Calculations on Mn₂ReFeB₄ (space group Pm) with PET-OMat-S (machine-learned potential) yield a bulk modulus of 254 GPa.

Calculations on KNaCu₂Se₂ (space group P3̄m1) with DFT (LDA) yield an elastic constant C13 of 20.16 GPa, an elastic constant C33 of 44.21 GPa, an elastic constant C44 of 19.03 GPa, a Poisson's ratio (Hill average) of 0.261, a longitudinal speed of sound in a polycrystal of 4.192 km/s and a transverse speed of sound in a polycrystal of 2.384 km/s.

With LAK, we obtain for cesium tetrachloropalladate(II) (Cs₂PdCl₄) (space group P4/mmm) (remark: doubtful) a mean electron effective mass of 1.54 electron masses.

Calculations on Ti2RuZn (space group P4/mmm) (-1% uniaxial strain along [001]) with rev-vdW-DF2 yield a density of states within about 0.2 eV of the Fermi level of 0.456 states/eV per atom, a mean Fermi velocity of 3.259 10⁵ m/s, an energy relative to the unstrained cell of 0.555 meV/atom and a uniaxial stress, positive in tension of -1.176 GPa.

Calculations on Hg₅AuCu₂ (space group I4/mmm) with DFT (r2SCAN) (remark: doubtful: the cell and its end members may not have kept one structure) yield an energy of mixing from Au3Cu and Hg3Cu in the Pm-3m structure of 10.96 meV/atom.

Calculations on ScGaAl2N4 (space group Cm) (-3% uniaxial strain along [001], other dimensions held) with DFT (r2SCAN) yield an energy relative to the unstrained cell of 10.51 meV/atom and a uniaxial stress, positive in tension of -9.425 GPa.

Calculations on B27-titanium monoboride with PET-OMAD-S (machine-learned potential) yield a volume of 10.4 Å³ per atom. In the lab, it shows a volume of 10.67 Å³/atom (diffraction).

Calculations on CoNiZnSn (space group I4̄m2) (lattice parameters set to CoNiZnGe values) with MVS yield a density of states within about 0.2 eV of the Fermi level of 0.520 states/eV per atom, a mean Fermi velocity of 4.819 10⁵ m/s and a largest spin moment on one atom of 0.000 μB.

With r2SCAN+SOC, we obtain for Na₂BaSrAs₂ (space group P4̄m2) an energy of mixing from NaSrAs and NaBaAs in the F-43m structure of 5.995 meV/atom.

With PBEsol+U, we obtain for zinc telluride (ZnTe) (space group P4₂/mnm) a calculated band gap of 1.43 eV. Experiment gives ZnTe (F-43m) a band gap of 2.26 eV (bulk).

Calculations on Zr₂PdSb₃ (space group P4̄m2) with optB88-vdW yield a formation energy of -0.60 eV per atom.

Calculations on CaAg4Sb2 (space group R-3m) with PET-OMAD-S (machine-learned potential) yield an elastic constant C44 of 13.09 GPa, a Poisson's ratio (Hill average) of 0.377, a longitudinal speed of sound in a polycrystal of 3.230 km/s, a transverse speed of sound in a polycrystal of 1.437 km/s and an elastic Debye temperature of 174.2 K.